Computed values

DFT-PBEsol run on monoclinic In₂GaAlN₄ (space group No. 5) (remark: doubtful: it relaxed to a cell whose proportions differ from the given one's by over 8%) finished: theoretical band gap = 0.95 eV
DFT-PBEsol run on InGa2P3 (space group P3m1) finished: hole mass (harmonic mean over directions) = 0.196 m_e
MACE-MPA-0 (machine-learned potential) run on alpha-Sr₃P₂O₈, +0.8% (0001) biaxial strain finished: volume = 13.4 Å³ per atom [measured: unstrained Sr3P2O8 (R-3m): volume 12.69 Å³/atom (diffraction)]
DFT-PBEsol run on perovskite LaScO₃ (remark: doubtful: it includes the strain energy of another functional's geometry) finished: energy relative to the P3m1 structure = -210.7 meV/atom
DFT-PBEsol run on LiSbF6 (space group R-3) finished: volume = 13.2 Å³ per atom
r²SCAN+D4 run on luzonite-type In₃GaAs₄ (space group No. 215), +3% (001) biaxial strain, out-of-plane dimension fixed finished: theoretical band gap = 0.00 eV [measured: unstrained In0.75Ga0.25As (alloy, F-43m): band gap 0.57 eV (12 K, band-to-band photoluminescence peak)]
DFT-PBE run on GeSi3O8 (space group C2), +1.5% biaxial strain in the (001) plane finished: lattice constant a = 7.292 Å, lattice constant b = 7.285 Å, lattice constant c = 7.080 Å, density = 2.516 g/cm³, mean distance to the nearest neighbour = 1.650 Å, shortest distance from Si to its first shell of neighbours = 1.634 Å
DFT (LDA) run on trigonal Zr₂Pb₄C₃Ge₃ (space group No. 156) finished: density of states within about 0.4 eV of the Fermi level = 0.461 states/eV per atom
DFT-PBEsol run on tausonite (SrTiO₃), +1.5% (001) biaxial strain finished: energy relative to the unstrained cell = 5.852 meV/atom, mean in-plane stress, positive in tension = 5.438 GPa
DFT-PBEsol run on Ba2CaOsO6 (space group Fm-3m), +1.5% biaxial strain in the (111) plane (remark: doubtful) finished: shortest distance from Os to its first shell of neighbours = 1.931 Å, longest distance from Os to its first shell of neighbours = 1.931 Å
DFT-PBEsol run on CuAu-ordered Ga₂PAs finished: hole mass (harmonic mean over directions) = 0.143 m_e
DFT (LDA) run on 2H-Au (remark: without LO-TO splitting) finished: top optical phonon = 169 cm⁻¹
DFT-PBE run on tetragonal KScTi₂O₆ (space group No. 123) finished: theoretical smallest direct gap = 2.048 eV
AM05 run on monoclinic TlBiTeSe (space group No. 12) finished: volume = 32.2 Å³ per atom
PW91 run on orthorhombic NaLiC₂ (space group No. 44), +3% (010) biaxial strain finished: mean electron mass = 0.79 electron masses
DFT-PBE run on InGaN2 (space group Cm), +1.5% uniaxial strain along [100] finished: lattice constant a = 12.68 Å, lattice constant b = 3.380 Å, lattice constant c = 5.916 Å, density = 6.336 g/cm³, mean distance to the nearest neighbour = 2.028 Å, shortest distance from In to its first shell of neighbours = 2.137 Å
rev-vdW-DF2 run on h-BN (space group No. 194), uniaxial strain ε = +3% along [1-100] finished: volume = 9.2 Å³ per atom [measured: unstrained BN (P63/mmc): volume 9.04 Å³/atom (diffraction)]
MACE-MPA-0 (machine-learned potential) run on orthorhombic AgGaSeTe (space group No. 69) finished: lowest optical phonon at the zone centre (negative if imaginary) = -59.52 cm⁻¹
DFT-PBE run on Zn4As2S (space group P4/mmm) (remark: doubtful) finished: density of states within about 0.2 eV of the Fermi level = 0.309 states/eV per atom
WC run on CrTiHfN3 (space group I4mm) finished: density of states within about 0.2 eV of the Fermi level = 0.353 states/eV per atom, spin polarisation near the Fermi level = -11.17 %, largest spin moment on one atom = 2.113 μB
PET-OMat-S (machine-learned potential) run on γ-Si3N4 (space group Fd-3m), -0.8% biaxial strain in the (001) plane finished: volume = 8.3 Å³ per atom [measured: unstrained Si3N4 (P63/m): volume 10.42 Å³/atom (diffraction)]
Tersoff (force field) run on wurtzite GaAs (space group No. 186), -1% (10-10) biaxial strain finished: energy relative to the unstrained cell = 1.979 meV/atom, mean in-plane stress, positive in tension = -1.417 GPa
SCAN run on trigonal LaTiAl₂O₆ (space group No. 164) (remark: doubtful: it includes the strain energy of another functional's geometry) finished: energy of formation = -3.22 eV per atom
DFT-PBEsol run on In2GaN3 (space group Imm2) (remark: without LO-TO splitting) finished: top optical phonon = 614 cm⁻¹